DFT results

According to HSE06, a Hg_Cd center in wurtzite cadmium(II) telluride (1 in 18) has a computed widest band gap in the vicinity of the Fermi level of 1.435 eV and a computed electronic gap between occupied and empty levels of 1.435 eV. Experiment gives CdTe (P63mc) a band gap of 1.47 eV (film, UV-Vis absorption).
According to PBE0, a Ga_Mn center in MnIn2GeO6 (R3, rhombohedral) (1 in 4) (remark: doubtful: the moment doesn't fit the electron count, so bands are partly filled on this k-mesh) has a computed widest band gap in the vicinity of the Fermi level of 1.467 eV, a computed electronic gap between occupied and empty levels of 0.000 eV, a net spin magnetisation per cell of 15 Bohr magnetons and a largest atomic spin magnetic moment of 4.341 Bohr magnetons.
At the HSE06 level, CsCuS (Cmcm, orthorhombic) shows a computed widest band gap in the vicinity of the Fermi level of 2.793 eV and a computed electronic gap between occupied and empty levels of 2.793 eV.
According to HSE06, a H_O center (6-fold site) in A-type yttrium sesquioxide (P-3m1, trigonal) (3.7% H) has a computed widest band gap in the vicinity of the Fermi level of 5.103 eV, a computed electronic gap between occupied and empty levels of 0.207 eV, a net spin magnetisation per cell of 1 Bohr magnetons and a largest atomic spin magnetic moment of 0.095 Bohr magnetons. Measurements on undoped Y2O3 (Ia-3) find a band gap of 5.6 eV (approximate value).
At the HSE06 level, a P_O center (site 1 of 3) in a sheet of arsenic dioxide (1 in 16) (remark: doubtful) shows a computed widest band gap in the vicinity of the Fermi level of 2.314 eV.
At the optPBE-vdW level, zinc at the boron position in RaB₂PbO₆ (R-3) (substitution level 1/8) shows a computed widest band gap in the vicinity of the Fermi level of 1.479 eV and a computed electronic gap between occupied and empty levels of 0.000 eV.
According to rVV10, an As_Te center (site 1 of 2) in W3S4Te2 (Cm, monoclinic) (1 in 6) (remark: doubtful: the k-points may have missed a band edge, or a crossing of bands) has a computed widest band gap in the vicinity of the Fermi level of 0.753 eV and a computed electronic gap between occupied and empty levels of 0.000 eV.
At the evGW@r2SCAN level, a Se_i[0] center in ZrSe2Br2 (C2/m, monoclinic) (30-atom cell) shows a computed widest band gap in the vicinity of the Fermi level of 2.393 eV and a computed electronic gap between occupied and empty levels of 2.393 eV.
According to r2SCANh, cubic perovskite cesium cadmium trichloride has a computed widest band gap in the vicinity of the Fermi level of 3.202 eV and a computed electronic gap between occupied and empty levels of 3.202 eV. Experimentally, CsCdCl3 (P63/mmc) has an optical gap of 4.75 eV (optical absorption).
According to r2SCAN+rVV10, a S_N center (3-fold site) in YMoN3 (Cmcm, orthorhombic) (8.33% S) has a computed widest band gap in the vicinity of the Fermi level of 0.771 eV and a computed electronic gap between occupied and empty levels of 0.000 eV.
At the PBEsol level, W substituting for V in tetragonal zircon BiVO4 (I41/amd) (1 in 6) shows a computed widest band gap in the vicinity of the Fermi level of 2.598 eV and a computed electronic gap between occupied and empty levels of 0.000 eV.
According to M05-2X, a Ru_Ca center in scheelite calcium wolframate (25% Ru) has a computed widest band gap in the vicinity of the Fermi level of 6.308 eV, a computed electronic gap between occupied and empty levels of 6.308 eV, a net spin magnetisation per cell of 4 Bohr magnetons and a largest atomic spin magnetic moment of 3.522 Bohr magnetons.
According to PBEsol, PbCdSeTe (R3m, rhombohedral) has a computed widest band gap in the vicinity of the Fermi level of 1.271 eV and a computed electronic gap between occupied and empty levels of 1.271 eV.
At the HSEsol level, a neutral Sn vacancy in MgZn3Sn2O8 (C2/m) (28-atom cell) shows a computed widest band gap in the vicinity of the Fermi level of 1.018 eV, a computed electronic gap between occupied and empty levels of 0.000 eV, a net spin magnetisation per cell of 4 Bohr magnetons and a largest atomic spin magnetic moment of 0.820 Bohr magnetons.
At the DD-PBE0 level, carborundum (P3m1, trigonal) shows a computed widest band gap in the vicinity of the Fermi level of 2.666 eV and a computed electronic gap between occupied and empty levels of 2.666 eV. As measured, SiC (2H) has a band gap of 3.33 eV (low temperature).
At the DD-RSH-CAM level, a Mn_Ru center in OsRuP4 (P2/m, monoclinic) (1 in 8) shows a computed widest band gap in the vicinity of the Fermi level of 0.439 eV, a computed electronic gap between occupied and empty levels of 0.439 eV, a net spin magnetisation per cell of 1 Bohr magnetons and a largest atomic spin magnetic moment of 2.205 Bohr magnetons.
According to HLE16, a Sn_In center in Ti2Pd2InSb (Fdd2, orthorhombic) (1 in 4) has a computed widest band gap in the vicinity of the Fermi level of 0.349 eV and a computed electronic gap between occupied and empty levels of 0.000 eV.
According to r2SCAN+D3(BJ)-ATM, a Se_N center (next to 1 In and 5 Sc) in Sc2InN3 (P4/mmm, tetragonal) (1 in 24) has a computed widest band gap in the vicinity of the Fermi level of 0.503 eV and a computed electronic gap between occupied and empty levels of 0.000 eV.
At the EV93 level, Ca4N2BrI (R-3m, rhombohedral) shows a computed widest band gap in the vicinity of the Fermi level of 2.623 eV and a computed electronic gap between occupied and empty levels of 2.623 eV.
According to HISS, YMg15C16N32 (R-3m, rhombohedral) has a computed widest band gap in the vicinity of the Fermi level of 5.315 eV and a computed electronic gap between occupied and empty levels of 0.000 eV.
At the HSE06 level, a Co_Cu center in Cu2Al2SSe3 (C2, monoclinic) (25% Co) shows a computed widest band gap in the vicinity of the Fermi level of 1.642 eV, a computed electronic gap between occupied and empty levels of 1.642 eV, a net spin magnetisation per cell of 2 Bohr magnetons and a largest atomic spin magnetic moment of 1.872 Bohr magnetons.
According to DD-RSH-CAM, a H_i[0] center in Sr2SnI6 (R-3m, rhombohedral) (36-atom cell) has a computed widest band gap in the vicinity of the Fermi level of 2.574 eV, a computed electronic gap between occupied and empty levels of 2.574 eV, a net spin magnetisation per cell of 1 Bohr magnetons and a largest atomic spin magnetic moment of 0.490 Bohr magnetons.
According to r2SCAN, a Sr_Ca center in perovskite calcium titanium trioxide (Pnma, orthorhombic) (1 in 8) has a computed widest band gap in the vicinity of the Fermi level of 2.803 eV and a computed electronic gap between occupied and empty levels of 2.803 eV. As measured, undoped CaTiO3 (Pnma) has a band gap of 3.62 eV.
According to B1WC, Tl2TeS3 (Pnma, orthorhombic) has a computed widest band gap in the vicinity of the Fermi level of 1.696 eV and a computed electronic gap between occupied and empty levels of 1.696 eV. In the lab, Tl2TeS3 (Pnma) shows a smallest direct gap of 1.61 eV (UV/Vis/NIR absorption).